Simulation summary

Task: estimate the r²SCAN+U result for Ni9V2O12 in C2/m.
Answer: mean atomic volume 9.5 Å3/atom

Task: estimate the r²SCAN+rVV10 result for a (110)-oriented surface of monoclinic potassium platinum telluride (K2PtTe3) in C2/m, #12 (remark: perhaps lowered by a distortion).
Answer: surface formation energy 0.35 J m-2

Q: What does r²SCAN+U give for Cr7IrTa8O32 in P1?
A: The E_form is -2.79 eV atom⁻¹.

Task: estimate the GGA-PBEsol result for hexagonal barium gallium aluminum oxide (BaGaAlO4) in P6_3, #173.
Answer: ρ_calc 4.64 g/cm3 and E_compound − E_competing phases 23 meV/atom

Q: What does r²SCAN give for cubic Sc5Ti4Pt18 intermetallic in F-43m, #216?
A: The E_form is -0.97 eV atom⁻¹.

Task: estimate the GGA-PBEsol result for rhombohedral actinium scandium indium fluoride (AcSc7In8F48) in R-3, #148.
Answer: E_form -3.23 eV atom⁻¹

Task: estimate the r²SCAN result for Ta3W14In2Se in Amm2.
Answer: calculated bandgap energy 0.00 eV

Experimentally, FeO (wüstite, Fm-3m) has a shear modulus of 47 GPa (298 K, polycrystalline average).
Task: estimate the r²SCAN+U+rVV10 result for triclinic iron oxide (FeO) in P-1, #2.
Answer: elastic shear modulus 64 GPa and Young's modulus of elasticity 170 GPa

Q: What does r²SCAN+rVV10 give for orthorhombic CsAg2VSeS3 in Pna2_1, #33?
A: The ρ_calc is 4.43 g/cm3 and the E_coh is 3.79 eV atom⁻¹.

Q: What does r²SCAN+rVV10 give for LiCd4Zn6InS12 in P2/m?
A: The elastic shear modulus is 22 GPa and the Young's modulus of elasticity is 57 GPa.

Task: estimate the r²SCANh result for triclinic Zn16Si16N31H in P1, #1.
Answer: ρ_calc 4.88 g/cm3

Q: What does GW (G₀W₀@r²SCAN) give for Mg5Cd3GaSe9 in P1 (start: r²SCAN)?
A: The calculated bandgap energy is 1.49 eV.

Task: estimate the r²SCAN result for monoclinic In2Ge2O7.
Answer: bulk elastic modulus 150 GPa

Task: estimate the r²SCAN+rVV10 result for orthorhombic aluminum oxide (Al13O9) in Pmc2_1, #26.
Answer: mean atomic volume 12.2 Å3/atom

Task: estimate the r²SCAN result for SrCoAl in P4/nmm.
Answer: mean atomic volume 23.8 Å3/atom

Q: What does GGA-PBEsol give for orthorhombic molybdenum carbide (Mo13C10) in Imm2, #44?
A: The bulk elastic modulus is 345 GPa.

Q: What does r²SCAN+rVV10 give for orthorhombic gallium titanium vanadium oxide (GaTi2VO8) in Pmma, #51?
A: The mean atomic volume is 10.2 Å3/atom.

Task: estimate the r²SCAN result for Na2ZnGeO4 in I-4.
Answer: elastic shear modulus 26 GPa and Young's modulus of elasticity 70 GPa

Q: What does r²SCAN+rVV10 give for the (100) surface of KAgSnTe2 in Pnma?
A: The surface formation energy is 0.31 J m-2.

Task: estimate the RPBE result for a (110)-oriented surface of orthorhombic chromium oxide (Cr3O5) in Cmcm, #63.
Answer: E_ads(H) from RPBE -0.48 eV, DFT-RPBE OH adsorption energy 0.11 eV and RPBE adsorption energy difference ΔE_H − ΔE_OH -0.59 eV

In experiments on SnI2 (C2/m), the band gap is 2.4 eV. In experiments on SnI2 (layered 2H-PbI2 type (1T) monolayer, P-3m1), the band gap is 2.94 eV (monolayer, film, scanning tunnelling spectroscopy). In experiments on SnI2 (monoclinic, C2/m), the density is 5285 kg/m³ (298 K).
Task: estimate the HSE06+D3 result for SnI2 in P-3m1.
Answer: calculated Eg^dir 2.18 eV, calculated E_gap with SO coupling 1.98 eV, ρ_calc 5.33 g/cm3 and E_compound − E_competing phases -193 meV/atom

In the lab, Sc2S3 (Fddd) shows an optical gap of 2.53 eV (at an unstated temperature, by diffuse reflectance, on a powder).
Q: What does evGW0 from r²SCAN give for rhombohedral scandium sulfide (Sc2S3) in R-3m, #166?
A: The smallest direct gap from eigenvalue self-consistent GW0 is 4.11 eV.

In experiments on TlBiS2 (R-3m), the band gap is 0.4 eV.
Q: What does HSE06 with spin-orbit coupling give for rhombohedral thallium bismuth sulfide (TlBiS2) in R-3m, #166?
A: The calculated bandgap energy is 0.37 eV.

Task: estimate the r²SCAN result for a (011)-oriented surface of triclinic copper vanadium oxide (Cu2V6O15) in P-1, #2.
Answer: surface formation energy 0.41 J m-2